{"compound": "ZnMnGeO4", "space_group": "Pnma", "method": "HSE", "sizes of the largest moments within atomic spheres (Mn) [μB]": 4.25}
{"compound": "La4PdS7", "space_group": "C2/m", "method": "r²SCAN", "reflectance (450 nm) [%]": 28, "reflectance (550 nm) [%]": 24, "reflectance (633 nm) [%]": 23, "reflectance (650 nm) [%]": 23}
{"compound": "Tl2BaPuCl8", "space_group": "P2/m", "method": "r2SCAN+rVV10", "formation energy [eV/atom]": -2.03}
{"compound": "YSc2Cu4Si4", "space_group": "Immm", "method": "r²SCAN", "interband ε2 (3 eV)": 17, "interband ε2 (5 eV)": 10}
{"compound": "(H3O)HSO4", "space_group": "P212121", "method": "HSE", "calculated least direct gap [eV]": 8.02, "calculated band gap with spin-orbit coupling [eV]": 7.98}
{"compound": "Ag2AuF6", "space_group": "C2/c", "method": "r²SCAN", "states at the Fermi level per eV per atom of its element (Ag 4d)": 0.41, "states at the Fermi level per eV per atom of its element (Au 5d)": 0.019, "states at the Fermi level per eV per atom of its element (F 2p)": 0.063}
{"compound": "alpha-silver antimony sulfide", "space_group": "C2/c", "method": "r²SCAN", "band centre from the valence band top (filled shells, S 3p) [eV]": -2.86}
{"compound": "GdRh3B2", "space_group": "P6/mmm", "method": "r²SCAN", "volume [Å³/atom]": 13.2, "experimental value": "volume 13.11 Å³/atom (diffraction)"}
{"compound": "Y6MgSi2S14", "space_group": "P3", "method": "HSE", "calculated least direct gap [eV]": 3.18, "calculated band gap with spin-orbit coupling [eV]": 3.06, "experimental value": "Y6MgSi2S14 (hexagonal, P63): band gap 2.26 eV"}
{"compound": "Fe6O7F5", "space_group": "P1", "method": "HSE", "calculated band gap [eV]": 1.68}
{"compound": "ZrCu2P2", "space_group": "Cmcm", "method": "r²SCAN", "remark": "metallic, and in good metals electrons carry most of the heat", "bulk over shear modulus": 2.00, "longitudinal sound speed [km/s]": 6.17, "transverse sound speed [km/s]": 3.38, "mean sound speed [km/s]": 3.76, "Debye temperature [K]": 462, "minimum lattice thermal conductivity [W/(m K)]": 1.2}
{"compound": "C4H7CuNO5", "space_group": "P21/c", "method": "r2SCAN+rVV10", "site moments (N) [μB]": 0.04, "site moments (Cu) [μB]": 0.68}
{"compound": "RuRh4Pt4", "space_group": "I4/mmm", "method": "r²SCAN", "states at the Fermi level per eV per atom of its element (Ru 4d)": 1.76, "states at the Fermi level per eV per atom of its element (Rh 4d)": 1.59, "states at the Fermi level per eV per atom of its element (Pt 5d)": 0.96}
{"compound": "ScMgAuAl", "space_group": "F-43m", "method": "r²SCAN", "electrons per atom (filled shells, Sc 3d)": 2.1, "band centre from the Fermi level (filled shells, Sc 3d) [eV]": -2.25, "electrons per atom (filled shells, Au 5d)": 9.6, "band centre from the Fermi level (filled shells, Au 5d) [eV]": -5.32, "electrons per atom (filled shells, Al 3p)": 2.9, "band centre from the Fermi level (filled shells, Al 3p) [eV]": -2.80}
{"compound": "Y8GaP3Te4", "space_group": "R-3m", "method": "r2SCAN+rVV10", "nearest neighbours (Y–P) [Å]": 2.82, "nearest neighbours (Y–Ga) [Å]": 2.84, "nearest neighbours (Y–Te) [Å]": 3.11}
{"compound": "Tl2PbNiF6", "space_group": "Pmmn", "method": "r2SCAN+U", "electron mass (along a) [m_e]": 0.62, "electron mass (along b) [m_e]": 0.68, "electron mass (along c) [m_e]": 2.4}